Task: estimate the r²SCAN+rVV10 result for tetragonal CsBa$_{2}$SnS$_{4}$Cl (No. 140).
Answer: energy separation ΔE to the next valence band 0.00 eV

Q: What does r²SCAN shifted to the HSE06 gap give for Ca2NbO3N (Cmc21)?
A: The long-wavelength refractive index is 2.10, the electronic dielectric constant is 4.42, the index of refraction at 589 nm is 2.17, the long-wavelength birefringence is 0.150, the Δn(589 nm) is 0.174 and the Abbe number is 23.

Task: estimate the r2SCAN result for tetragonal Sc$_{2}$TiGaN (No. 123).
Answer: normalized volume derivative of the magnetic moment, (V/M)(dM/dV) 2.38 and modulus of hydrostatic compression 128 GPa

Task: estimate the r2SCAN result for SrVHTeO6 (P21/c).
Answer: EFG V$_{zz}$ (Sr) 4.41 ×10²¹ V/m², (V$_{xx}$ − V$_{yy}$)/V$_{zz}$ at the Sr site 0.53, modulus of the strontium nuclear quadrupole coupling e²Qq/h 32.5 MHz, highest Sr NQR frequency 5.29 MHz, EFG V$_{zz}$ (V) -3.09 ×10²¹ V/m² and (V$_{xx}$ − V$_{yy}$)/V$_{zz}$ at the V site 0.69

Task: estimate the r2SCAN result for hexagonal Sc$_{5}$ZrIn$_{3}$ (No. 193).
Answer: mean Bader charge on scandium atoms 1.27 e, mean Bader charge on zirconium atoms 0.37 e and mean Bader charge on indium atoms -2.24 e

Task: estimate the r²SCAN shifted to the HSE06 gap result for tetragonal Na$_{2}$PdH$_{4}$ (No. 139).
Answer: long-wavelength refractive index 1.86, electronic dielectric constant 3.46, index of refraction at 589 nm 1.94, long-wavelength birefringence 0.036, Δn(589 nm) 0.005 and Abbe number 15

Q: What does r²SCAN+rVV10 give for GdCI (C2/m)?
A: The calculated E$_{g}$^SOC is 0.00 eV.

Task: estimate the r2SCAN result for Sc6Zn2CO (Fm-3m).
Answer: number of electrons in occupied 3d states per Sc atom 1.9, DOS-weighted average of E − E$_{F}$ over occupied Sc 3d states -1.47 eV, number of electrons in occupied 3d states per Zn atom 9.9, DOS-weighted average of E − E$_{F}$ over occupied Zn 3d states -6.33 eV, number of electrons in occupied 2p states per C atom 3.5 and DOS-weighted average of E − E$_{F}$ over occupied C 2p states -2.76 eV

Q: What does r²SCAN+rVV10 give for orthorhombic LiPbPaS$_{4}$ (No. 74)?
A: The convex hull distance ΔE$_{hull}$ is 50 meV atom⁻¹, the E$_{coh}$ is 4.79 eV per atom, the ρ$_{calc}$ is 5.12 g cm⁻³ and the energy of formation including the spin-orbit interaction is -1.350 eV per atom.

Q: What does r²SCAN+rVV10 give for monoclinic BiTeSe$_{4}$ (No. 10)?
A: The ε$_{1}$ at 633 nm is 23 and the imaginary part of the dielectric constant at a wavelength of 633 nm is 14.

Task: estimate the r²SCAN+rVV10 result for monoclinic CHF$_{2}$KO$_{4}$S$_{2}$ (No. 14).
Answer: volume 13.5 Å³ per atom
In experiments on it, the volume is 14.41 Å³/atom (294 K, diffraction).

Q: What does r2SCAN give for tetragonal Ni$_{9}$AlSb$_{2}$ (No. 123)?
A: The number of electrons in occupied 5p states per Sb atom is 3.5 and the DOS-weighted average of E − E$_{F}$ over occupied Sb 5p states is -5.59 eV.

Q: What does r²SCAN+rVV10 give for monoclinic Ca$_{5}$YTe$_{6}$ (No. 12)?
A: The elastic stiffness C44 is 39.1 GPa, the elastic stiffness C55 is 38.8 GPa, the elastic stiffness C66 is 29.8 GPa, the elastic stiffness C15 is -12.9 GPa, the elastic stiffness C25 is 13.2 GPa and the elastic stiffness C35 is 0.1 GPa.

Task: estimate the r2SCAN result for Y6Ga2S3 (C2/m).
Answer: ρλ along the worst axis 37.4 ×10⁻¹⁶ Ω m²

Task: estimate the r2SCAN result for monoclinic NiPd$_{3}$Sn$_{6}$ (No. 14).
Answer: intraband plasma frequency 3.78 eV, √⟨v_F²⟩ 5.56 ×10⁵ m/s, bulk resistivity × electron mean free path 20.4 ×10⁻¹⁶ Ω m², ω$_{p}$,min 3.40 eV, maximum plasma energy ħω_p 4.31 eV and ρ × λ (best axis) 15.8 ×10⁻¹⁶ Ω m²

Q: What does r2SCAN give for Pt5AgZn4 (P4/mmm)?
A: The mean Bader charge on platinum atoms is -0.59 e, the mean Bader charge on silver atoms is 0.24 e and the mean Bader charge on zinc atoms is 0.68 e.

Task: estimate the r2SCAN result for MgCu2Ga3 (Immm).
Answer: 400–700 nm absorption cross section per volume of a sphere in water in the small-particle limit 9.3 μm²/μm³ and 700–1350 nm absorption cross section per volume of a sphere in water in the small-particle limit 2.6 μm²/μm³

Task: estimate the r²SCAN + spin-orbit coupling result for ZnInAlS4 (I-4).
Answer: valence-band split-off energy 0.072 eV, valence-band spin splitting 0.00 meV and SOC-induced conduction-band spin splitting 0.00 meV

Task: estimate the r2SCAN result for hexagonal SrNiCu (No. 187).
Answer: ε$_{1}$ at 633 nm 0.90 and imaginary part of the dielectric constant at a wavelength of 633 nm 15

Task: estimate the r2SCAN result for orthorhombic RbC$_{6}$O$_{2}$Br$_{4}$ (No. 19).
Answer: ⟨V$_{Bader}$⟩(Rb) 28.1 Å^3, ⟨V$_{Bader}$⟩(C) 9.2 Å^3, ⟨V$_{Bader}$⟩(O) 17.6 Å^3 and ⟨V$_{Bader}$⟩(Br) 36.1 Å^3

Task: estimate the r2SCAN result for monoclinic Mg$_{3}$AgAu (No. 12).
Answer: formation energy -0.35 eV per atom

Q: What does r2SCAN give for tetragonal ScAl$_{2}$Ge (No. 139)?
A: The shortest Al–Al bond length is 2.74 Å and the Sc–Ge nearest-neighbor distance is 2.74 Å.

Task: estimate the r2SCAN result for tetragonal MgRhCu$_{2}$ (No. 123).
Answer: intraband plasma frequency 5.60 eV, √⟨v_F²⟩ 5.42 ×10⁵ m/s, bulk resistivity × electron mean free path 9.35 ×10⁻¹⁶ Ω m², ω$_{p}$,min 5.38 eV, maximum plasma energy ħω_p 5.71 eV and ρ × λ (best axis) 9.16 ×10⁻¹⁶ Ω m²

Task: estimate the r2SCAN result for orthorhombic Sr$_{2}$Ag$_{5}$Sn$_{3}$ (No. 72).
Answer: orbital-resolved DOS at E$_{F}$ for Sr 4d (eV⁻¹ per Sr atom) 0.41, orbital-resolved DOS at E$_{F}$ for Ag 4d (eV⁻¹ per Ag atom) 0.061, orbital-resolved DOS at E$_{F}$ for Sn 5s (eV⁻¹ per Sn atom) 0.041 and orbital-resolved DOS at E$_{F}$ for Sn 5p (eV⁻¹ per Sn atom) 0.59

Task: estimate the r²SCAN+rVV10 shifted to the HSE06 gap result for monoclinic LaPuNI$_{2}$Br (No. 12).
Answer: long-wavelength refractive index 2.27, electronic dielectric constant 5.15, index of refraction at 589 nm 2.39, long-wavelength birefringence 0.108, Δn(589 nm) 0.286 and direct absorption onset at α = 1 μm⁻¹ 2.03 eV

Task: estimate the r2SCAN result for orthorhombic WRh$_{2}$Ir (No. 40).
Answer: orbital-resolved DOS at E$_{F}$ for W 5d (eV⁻¹ per W atom) 0.50, orbital-resolved DOS at E$_{F}$ for Rh 4d (eV⁻¹ per Rh atom) 0.74 and orbital-resolved DOS at E$_{F}$ for Ir 5d (eV⁻¹ per Ir atom) 0.60

Task: estimate the r²SCAN+rVV10 result for CsKNbSe2S (C2/m).
Answer: energy separation ΔE to the next valence band 1.30 eV

Task: estimate the r2SCAN result for triclinic ScPd$_{7}$Au$_{4}$ (No. 2).
Answer: formation energy -0.37 eV per atom

Task: estimate the r²SCAN+rVV10 result for CsGdTe4 (P4/nbm).
Answer: B$_{0}$ 30 GPa

Q: What does r2SCAN give for tetragonal Ta$_{3}$Ir$_{4}$Al (No. 123)?
A: The elastic stiffness C11 is 462 GPa, the elastic stiffness C12 is 186 GPa, the elastic stiffness C13 is 202 GPa, the elastic stiffness C33 is 471 GPa, the elastic stiffness C44 is 152 GPa and the elastic stiffness C66 is 86.0 GPa.

Q: What does r2SCAN give for cubic NiMn$_{2}$Se$_{4}$ (No. 227)?
A: The magnetization M is 0.86 μB/atom.

Q: What does r²SCAN+rVV10 give for rhombohedral C$_{8}$H$_{2}$Ni$_{2}$O$_{6}$ (No. 148)?
A: The formation energy is -0.58 eV per atom.